First-principles data

PBEsol gives NiPt in Pm-3m (with the lattice vectors of NiAl) (remark: without LO-TO splitting) a highest Γ-point phonon frequency of 265 cm⁻¹.
PBEsol gives Co7Ga in Fm-3m (remark: without LO-TO splitting) a highest Γ-point phonon frequency of 298 cm⁻¹.
PET-OMAD-S (machine-learned potential) predicts that Cd2Hg2SSe3 in P3m1 (remark: without LO-TO splitting) has a highest Γ-point phonon frequency of 251 cm⁻¹.
PBEsol gives Zr2TaSiC4 in P3m1 (+1.5% (11-20) biaxial strain) (remark: without LO-TO splitting) a highest Γ-point phonon frequency of 735 cm⁻¹.
PET-MAD-S 1.6 (machine-learned potential) gives Ca3W2N6 in I4/mmm (-2.4% (001) biaxial strain) (remark: without LO-TO splitting) a highest Γ-point phonon frequency of 884 cm⁻¹.
PBEsol predicts that LaY3 in P-6m2 (remark: without LO-TO splitting) has a highest Γ-point phonon frequency of 133 cm⁻¹.
PET-OMAD-S (machine-learned potential) gives ScBS3 in C2/m (remark: without LO-TO splitting) a highest Γ-point phonon frequency of 703 cm⁻¹.
PBEsol predicts that Nowotny–Juza LiZnP (-1% (111) biaxial strain) (remark: without LO-TO splitting) has a highest Γ-point phonon frequency of 391 cm⁻¹. Measurements on unstrained LiZnP (F-43m) find a highest zone-centre phonon of 363 cm⁻¹ (Raman scattering).
PBEsol predicts that Ti7TaC4 in R3m (remark: without LO-TO splitting) has a highest Γ-point phonon frequency of 740 cm⁻¹.
r²SCAN predicts that SrSbBiO6 in P312 ([11-20] axis strained uniaxially by +3%) (remark: without LO-TO splitting) has a highest Γ-point phonon frequency of 637 cm⁻¹.
PBEsol gives SrCu2O2 in I41/amd ([001] axis strained uniaxially by -2%) (remark: without LO-TO splitting) a highest Γ-point phonon frequency of 627 cm⁻¹.
SevenNet-0 (machine-learned potential) gives Ca2PtAuP2 in P-6m2 (+3% (001) biaxial strain) (remark: without LO-TO splitting) a highest Γ-point phonon frequency of 301 cm⁻¹.
r2SCAN+D3(BJ) gives orthorhombic SiS2 in Ibam ([100] axis strained uniaxially by +1.5%) (remark: without LO-TO splitting) a highest Γ-point phonon frequency of 626 cm⁻¹. Experiment gives unstrained SiS2 (bulk chain structure of edge-sharing tetrahedra, Ibam) a highest zone-centre phonon of 630 cm⁻¹ (Raman).
HSE06 gives NiAs-type AlP (at p = 4 GPa) (remark: without LO-TO splitting) a highest Γ-point phonon frequency of 478 cm⁻¹.
PBEsol predicts that FeB in Cmcm (+4.5% shear strain between [100] and [001]) (remark: without LO-TO splitting) has a highest Γ-point phonon frequency of 757 cm⁻¹.
LDA predicts that SiBr4 in I-42m (at 4 GPa) (remark: without LO-TO splitting) has a highest Γ-point phonon frequency of 483 cm⁻¹.
r²SCAN gives CsRbK2Br4 in P2/m (with the lattice vectors of CsRbK2Cl4) (remark: without LO-TO splitting) a highest Γ-point phonon frequency of 163 cm⁻¹.
Stillinger-Weber (force field) gives Cd3Zn2STe4 in Cm (remark: without LO-TO splitting) a highest Γ-point phonon frequency of 398 cm⁻¹.
HSE06 gives Pd3In in Pm-3m ([110] axis strained uniaxially by +1.6%) (remark: without LO-TO splitting) a highest Γ-point phonon frequency of 195 cm⁻¹.
GFN1-xTB (tight binding) predicts that In4P3Sb in Amm2 (remark: without LO-TO splitting) has a highest Γ-point phonon frequency of 328 cm⁻¹.
PBEsol gives InGa2AuAs4 in Pmm2 (remark: without LO-TO splitting) a highest Γ-point phonon frequency of 248 cm⁻¹.
PBEsol gives ZrV5 in Cmmm (remark: without LO-TO splitting) a highest Γ-point phonon frequency of 265 cm⁻¹.
MACE-MPA-0 (machine-learned potential) gives Ba2NaO3 in Immm (remark: without LO-TO splitting) a highest Γ-point phonon frequency of 459 cm⁻¹.
BEEF-vdW predicts that CaC2 in P42/mnm (remark: without LO-TO splitting) has a highest Γ-point phonon frequency of 1897 cm⁻¹. Measurements on CaC2 (I4/mmm) find a highest zone-centre phonon of 1858 cm⁻¹ (Raman).